DFT results

ordered Ta0.5Nb0.5W (space group Pmmm) was studied in PET-MAD-S 1.6 (machine-learned potential), where its ΔHf equals -0.05 eV per atom.

Within DFT (PBEsol), 1T-PdTe2 (ε_[1-100] = -1%, uniaxial) is found to have an average transverse strain of 0.381 %.

MnFeP2 (space group Pmn2_1) was studied in PET-OMat-S (machine-learned potential) (remark: without LO-TO splitting), where its highest-frequency Γ mode without LO–TO splitting equals 434 1/cm.

Within DFT-LDA, AlBNP (space group P3m1) is found to have a volume of 12.7 Å^3/atom.

Sr2ZrRuO6 (space group I4/m) was studied in DFT (PBE), where its ΔHf equals -2.57 eV per atom.

ordered ScTe0.5Se0.5 (space group R-3m) was studied in DFT (PBEsol), where its density ρ equals 5.586 g cm⁻³, its avg. NN distance rNN equals 2.736 angstrom, its lattice constant a equals 3.947 angstrom, its lattice constant c equals 19.59 angstrom and its average distance from the Sc site to its 6 nearest neighbors equals 2.811 angstrom.

ordered InSb0.25As0.75 (space group P-43m) was studied in PET-OMAD-S (machine-learned potential), where its volume equals 29.8 Å^3/atom.

shandite-type Pd3Pb2S2 (ε_[11-20] = +1%, uniaxial) was studied in PET-MAD-S 1.6 (machine-learned potential), where its E_strain equals 0.226 meV per atom and its uniaxial stress (+ tensile, − compressive) equals 0.394 GPa.

Within PET-OMat-S (machine-learned potential), Pb2Zn2SSe3 (space group Pm) is found to have a volume of 25.0 Å^3/atom.

Within PET-MAD-S 1.6 (machine-learned potential), kappa-Al2O3 (under +1.5% shear between [001] and [010]) is found to have an E_strain of 0.739 meV per atom and a shear stress τ of 1.720 GPa.

Within SevenNet-l3i5 (machine-learned potential), MgCd2CoO4 (space group Cm) is found to have a volume of 14.7 Å^3/atom.

Within DFT (PBEsol), ordered InP0.5Sb0.5 (space group P3m1) is found to have a volume of 29.8 Å^3/atom.

Within DFT (PBE), Pb2P2O7 (space group P2_1/c) is found to have a calculated E_gap of 3.81 eV.

In5PAs3Sb (space group Cm) was studied in DFT (PBEsol), where its volume equals 28.8 Å^3/atom.

Cu2MnSiTe4 (space group I-42m) (pressurized to 4 GPa) was studied in revPBE, where its DOS within ~0.2 eV of EF equals 0.147 states/eV per atom, its spin polarization near the Fermi level equals -1.28 % and its highest spin moment of any atom equals 3.942 μB.

AsSbSe2Te (space group R3m) was studied in SevenNet-0+D3(BJ) (machine-learned potential), where its elastic tensor component C44 equals 19.17 GPa and its Poisson's ratio (Voigt–Reuss–Hill average) equals 0.387.

Within HSE06 hybrid DFT, VFeP2S6 (space group C2) (pressurized to 3 GPa) (remark: doubtful: the step to a band edge, which was taken from another method's bands, may not hold here) is found to have a calculated E_gap of 2.15 eV.

Within PBE+D3(BJ), ordered W0.5Mo0.5S1.75Se0.25 (space group P3m1) ((0001)-plane biaxial strain: +1%) is found to have a me* of 0.65 m₀.

Within r2SCAN meta-GGA, ordered Ge0.5Si2.5C (space group Pmm2) is found to have a DOS within ~0.2 eV of EF of 0.043 states/eV per atom.

Within rSCAN, VRuSi (space group F-43m) is found to have a ΔHf of -0.30 eV per atom.

ordered Cd0.5Zn0.5S0.5Se0.5 (space group P3m1) was studied in DFT (PBE), where its calculated direct gap Eg,dir equals 0.701 eV. In experiments on Cd0.5Zn0.5S0.5Se0.5 (wurtzite, P63mc), the band gap is 2.45 eV (film, 300 K, optical transmission).

ordered CdS0.8Te0.2 (space group R3m) (+1.5% strain along [0001], no Poisson relaxation) was studied in Stillinger-Weber (force field), where its E_strain equals 2.007 meV per atom and its uniaxial stress (+ tensile, − compressive) equals 1.611 GPa.

LaYO3 (space group P-3m1) (+0.5% biaxial strain in the (10-10) plane) was studied in MACE-MPA-0 (machine-learned potential) (remark: without LO-TO splitting), where its highest-frequency Γ mode without LO–TO splitting equals 553 1/cm.

Within rigid-ion Morse (force field), ScAlO3 (space group R3) (R3 ordering, 50% unlike pairs) is found to have an incompressibility of 236 GPa. As measured, ScAlO3 (GdFeO3-type perovskite, Pnma) has a bulk modulus of 218 GPa (isothermal, from high-pressure compression).

HfWO5 (space group Pmn2_1) (ε_[001] = -1.5%, uniaxial) was studied in r2SCAN meta-GGA (remark: doubtful), where its hole conductivity effective mass (directional harmonic mean) equals 1.287 m₀.

KLaZr2O6 (space group P4/mmm) was studied in DFT (PBE), where its incompressibility equals 155 GPa.

Within PBE+D3(BJ), ordered HfS0.5Se1.5 (space group P3m1) ((0001)-plane biaxial strain: -0.5%) is found to have an E_strain of 0.551 meV per atom and a ⟨σ∥⟩ (tension positive) of -0.749 GPa.

rock-salt PbSe (space group Fm-3m) (+2% biaxial strain in the (001) plane, other dimensions held) was studied in PBE+rVV10L (remark: without LO-TO splitting), where its highest-frequency Γ mode without LO–TO splitting equals 46 1/cm. As measured, unstrained PbSe (Fm-3m) has a zone-centre TO phonon of 44 cm⁻¹ (300 K).

Within r2SCAN meta-GGA, Pt2Zn3 (space group P6_3/mmc) is found to have an incompressibility of 123 GPa.

Within MACE-MPA-0 (machine-learned potential), Hf3Nb5N8 (space group Fmm2) ((001)-plane biaxial strain: +3%) is found to have a volume of 11.5 Å^3/atom.

Within DFT (PBEsol), YScAuGa (space group P-43m) (at 1.5 GPa) is found to have a volume of 20.2 Å^3/atom.

Within MACE-MPA-0 (machine-learned potential), Ba3P (space group P63/mcm) (at 6 GPa) is found to have a lowest zone-centre optic mode frequency (negative when imaginary) of -49.79 1/cm.